Computed values

| Formula | Space group | Case | measured | Theory | Calculated band gap [eV] |
|---|---|---|---|---|---|
| Bi2BrO4Sc | P4/mmm, no. 123 | - | - | PBE0-1/3+SOC | 3.56 |
| Fe4Sn3 | I4/mmm | - | - | PBEsol+SOC | 0.00 |
| CaMgTe2 | P4/mmm, no. 123 | - | - | GLLB-SC | 1.56 |
| GePtS | Pca2_1, no. 29 | - | - | PBEsol | 0.84 |
| Al4Po2Se3 | C2/m, no. 12 | - | - | HSE12s | 0.00 |
| L12 MnNi3 | - | +2% uniaxial strain along [001] | unstrained MnNi3 (ordered fcc, Pm-3m): band gap 0 eV (metallic, no gap) | r2SCAN | 0.00 |
| Be2SeTe3Zn2 | Cm, no. 8 | - | - | HSE06 | 2.47 |
| AlIrMo4Nb2 | Pm, no. 6 | - | - | PBEsol | 0.00 |
| Cd4Hg3S6Se | R3m | at 1 GPa | - | B3PW91 | 1.03 |
| Co3PtRu2Ta2 | C2/m, no. 12 | - | - | LDA | 0.00 |
| AlNb | Fd-3m, no. 227 | on the lattice of WAl | - | HSE06 | 0.00 |
| AlIn3NP3 | Cm | - | - | LDA | 0.00 |
| 4H-S2Sn | - | - | band gap 2.22 eV (4-layer polytype, optical absorption) | sX-LDA | 1.72 |
| Fe4Re | I4/mmm, no. 139 | - | - | TM | 0.00 |
| CoNi3Pd2 | P3m1 | on the lattice of CoNi3Cu2 | - | HSEsol | 0.00 |
| OZn | - | +1.6% biaxial strain in the (10-10) plane | unstrained OZn (wurtzite, P63mc): band gap 3.37 eV | HSE06 | 2.24 |
| Ag2GeHgTe4 | I-42m, no. 121 | - | - | HISS | 0.56 |
| Bi2Ga3InP2 | Pm, no. 6 | - | - | AM05 | 0.00 |
| AuLi3Se2 | R-3c, no. 167 | - | - | GW (G0W0@HSE06) | 3.66 |
| Ga5N3Sb2 | R3m | - | - | r2SCAN | 0.00 |
| LiZrRuAs | F-43m | on the lattice of LiZrRuSb | - | rSCAN | 0.17 |
| CdPb2Se4Sn | Pm, no. 6 | - | - | PBE0 | 2.14 |
| Ni3W | Pm-3m, no. 221 | - | - | HSE06 | 0.00 |
| In3Al2PSb4 | R3m | - | - | PBEsol | 0.00 |
| Mg2Sc | Cmcm, no. 63 | - | - | r²SCAN+D3(BJ) | 0.00 |
| Cl5FFr2GaNa | I4mm, no. 107 | +1.8% shear strain between [110] and [001] | - | DD-r²SCANH | 6.40 |
| AlB2InP4 | Pmm2, no. 25 | at 10 GPa | - | r²SCANh | 0.82 |
| BaCoPtP2 | I-4m2 | - | - | HSE06 | 0.00 |
| c-O2Zr | - | - | band gap 5.8 eV (cubic fluorite, indirect) | HISS | 5.95 |
| Cd4S5Te2Zn3 | R3m, no. 160 | +1% biaxial strain in the (0001) plane | - | HSE06 | 0.55 |
| hcp Ar | P63/mmc | at 2 GPa | Ar (fcc, Fm-3m) at ambient pressure: band gap 14.2 eV | PBE0-1/3 | 12.16 |
| rutile GeO2 | P4_2/mnm, no. 136 | +2% uniaxial strain along [001], other dimensions held | unstrained GeO2 (rutile, P42/mnm): band gap 4.68 eV | GW (G0W0@HSE06) | 4.29 |